| compound | space group | case | measured | method | volume [A^3/atom] |
|---|---|---|---|---|---|
| MoCu | P4/nmm | - | - | PET-OMAD-S (machine-learned potential) | 13.6 |
| layered lithium cobalt dioxide | R-3m | - | volume = 8.06 Å³/atom (diffraction) | PBEsol | 7.9 |
| C2HfSi | R3m | under biaxial strain of +0.5% in the (0001) plane | - | MACE-MPA-0 (machine-learned potential) | 13.5 |
| Li4SeS | P4/mmm | - | - | PBE | 16.8 |
| titanium(III) nitride | - | - | volume = 9.49 Å³/atom (diffraction) | PBE | 9.6 |
| As2K4Zn | R-3m | under biaxial strain of +2% in the (0001) plane | unstrained As2K4Zn (R-3m): volume = 36.67 Å³/atom (293 K, diffraction) | PBEsol | 36.8 |
| Pd | Fm-3m | -3% biaxial strain in the (001) plane | unstrained Pd (Fm-3m): volume = 14.75 Å³/atom (diffraction) | PET-OMat-S (machine-learned potential) | 15.1 |
| AgIn | P3m1 | - | - | PBEsol | 20.4 |